Calculations on K₂GeBr₆ [P2₁/c, No. 14] with PBE+D3(BJ) yield a mean atomic volume of 30.5 Å³ per atom. Calculations on AlVO₄ [P6₃mc, No. 186] with SevenNet-l3i5 (machine-learned potential) yield a mean atomic volume of 21.7 Å³ per atom. With DFT (PBEsol), we obtain for In₄N₃Sb [P3m1, No. 156] (pressure: 2 GPa) a mean atomic volume of 18.7 Å³ per atom. With rev-vdW-DF2, we obtain for NiN₆H₁₂O₄ [C2/m, No. 12] (uniaxially strained by +3.6% along [010]) a mean atomic volume of 8.3 Å³ per atom. Calculations on Mo₂CrN₃ [Cmc2₁, No. 36] with DFT (PBEsol) yield a mean atomic volume of 9.2 Å³ per atom. Calculations on ScTaO₄ [Pc, No. 7] ((010)-plane biaxial strain: -2%) with SevenNet-0 (machine-learned potential) yield a mean atomic volume of 10.9 Å³ per atom. As measured, unstrained Mg3B2O6 (Pnnm) has a volume of 9.29 Å³/atom (diffraction). Calculations on kotoite-type Mg₃B₂O₆ ((010)-plane biaxial strain: -4.5%) with DFT (PBEsol) yield a mean atomic volume of 8.7 Å³ per atom. Calculations on Sr₂ZrRuO₆ [I4/m, No. 87] ((001)-plane biaxial strain: +1%) with DFT (PBEsol) yield a mean atomic volume of 13.0 Å³ per atom.